Calculated properties

Formula, Space group, Case, experiment, Theory, Remark, Result
wolframite-type NiMoO4, -, "biaxial ε∥ = -2%, (001) plane", "unstrained NiMoO4 (C2/m): ordered moment = 1.45 μB (for Ni, 1.5 K, neutron powder diffraction)", r²SCAN+rVV10, not the ground state, "largest spin moment on one atom 1.621 μB; energy relative to the unstrained cell 7.860 meV/atom; mean in-plane stress, positive in tension -6.201 GPa"
Ru4Zn2AlGe, P4/mmm, -, -, r2SCAN, -, density of states within about 0.2 eV of the Fermi level 1.002 states/eV per atom
BaSr2Cd2O5, C2/m, -, -, r²SCAN+D3(BJ)-ATM, doubtful: it includes the strain energy of another functional's geometry, formation energy -2.25 eV per atom
La6Cu3Ni, Amm2, under uniaxial strain of -0.5% in the [010] direction, -, r2SCAN, without LO-TO splitting, highest zone-center phonon 121 cm⁻¹
Ta4CoSi, I422, under uniaxial strain of +1.6% in the [110] direction, -, PBEsol, -, volume 15.6 Å³ per atom
LaInAlGe2, P3m1, -, -, PBEsol, -, volume 23.7 Å³ per atom
MgYPt2, Fm-3m, -, -, HSE06, doubtful: it includes the strain energy of another functional's geometry, formation energy -1.13 eV per atom
Ga4BP5, I-4, -, -, PBEsol, -, long-wavelength refractive index (mean over directions) 3.321
Mg3Hg3S4Se2, P3m1, -, -, B3PW91, -, volume 25.7 Å³ per atom
Li2NaAuO, P4/mmm, -, -, PBEsol, doubtful, mean electronic relative permittivity 8.038; long-wavelength refractive index (mean over directions) 2.835
La2AgAl7, P-4m2, -, -, PBEsol, -, formation energy -0.39 eV per atom
hexagonal-diamond Ge, -, "biaxial ε∥ = +2.4%, (0001) plane", -, Tersoff (force field), -, "energy relative to the unstrained cell 14.24 meV/atom; mean in-plane stress, positive in tension 4.029 GPa"
Cd2ScGe, P4/mmm, -, -, LDA, -, density of states within about 0.2 eV of the Fermi level 0.361 states/eV per atom; shear modulus (Hill average) 40.76 GPa; Young's modulus (Hill average) 105.6 GPa; elastic constant C11 144.5 GPa; elastic constant C12 77.12 GPa; elastic constant C13 57.14 GPa
V4C3, C2/m, -, -, PET-MAD-S 1.6 (machine-learned potential), without LO-TO splitting, highest zone-center phonon 713 cm⁻¹
Ta4RhAu3, I4/mmm, -, -, HSE12, -, density of states within about 0.2 eV of the Fermi level 0.337 states/eV per atom
Al2Rh, C2/m, -, -, AM05, -, density of states within about 0.2 eV of the Fermi level 0.445 states/eV per atom
TaAu3Zn2, P4/mmm, -, -, vdW-DF-C09, doubtful: it includes the strain energy of another functional's geometry, formation energy -0.19 eV per atom
VPd2Zn, P4/mmm, using the VPd2Au cell parameters, -, PBEsol, -, phonon-limited resistivity at 300 K 20.6 μΩ cm
Zr5VAu2, P-4m2, -, -, HSE06, not the ground state, volume 20.1 Å³ per atom
BeO2, Pa-3, -, -, PBEsol, without LO-TO splitting, highest zone-center phonon 941 cm⁻¹
TaCuAl2, P4/mmm, using the TaCuGa2 cell parameters, -, WC, -, computed band gap 0.00 eV
Mg2PtPd, P4/mmm, -, -, PBEsol, -, volume 15.4 Å³ per atom
Be2SSe, P-4m2, -0.8% uniaxial strain along [110], -, r²SCAN0, -, computed smallest direct gap 4.595 eV
CaAgYZn, P4mm, -, -, PBEsol, -, phonon-limited resistivity at 300 K 30.9 μΩ cm
MgZr3N, Pmmm, at 12 GPa, -, PBEsol, without LO-TO splitting, highest zone-center phonon 633 cm⁻¹
Mg2Cu6C, Fm-3m, -, -, SCAN, -, formation energy 0.14 eV per atom
LaCuZnGa2, I-4m2, -, -, r²SCAN+D3(BJ)-ATM, -, density of states within about 0.2 eV of the Fermi level 0.369 states/eV per atom
Hg2Ge2P3As, C2, -, -, N12, -, formation energy 0.03 eV per atom
HfSHBr, R3m, -, -, r²SCAN+D3(BJ), -, volume 17.7 Å³ per atom
AgScO2, R-3m, -, -, PBEsol+SOC, -, density of states within about 0.2 eV of the Fermi level 0.901 states/eV per atom
K4CuP2S8, P-1, -, -, MACE-MPA-0+D3(BJ) (machine-learned potential), -, shear modulus (Hill average) 8.73 GPa; Young's modulus (Hill average) 22.57 GPa; Poisson's ratio (Hill average) 0.292; longitudinal speed of sound in a polycrystal 3.536 km/s; transverse speed of sound in a polycrystal 1.915 km/s; elastic Debye temperature 217.5 K
Ti2Ru3Sn, P-3m1, using the Sc2Ru3Sn cell parameters, -, HISS+SOC, -, computed smallest direct gap 1.537 eV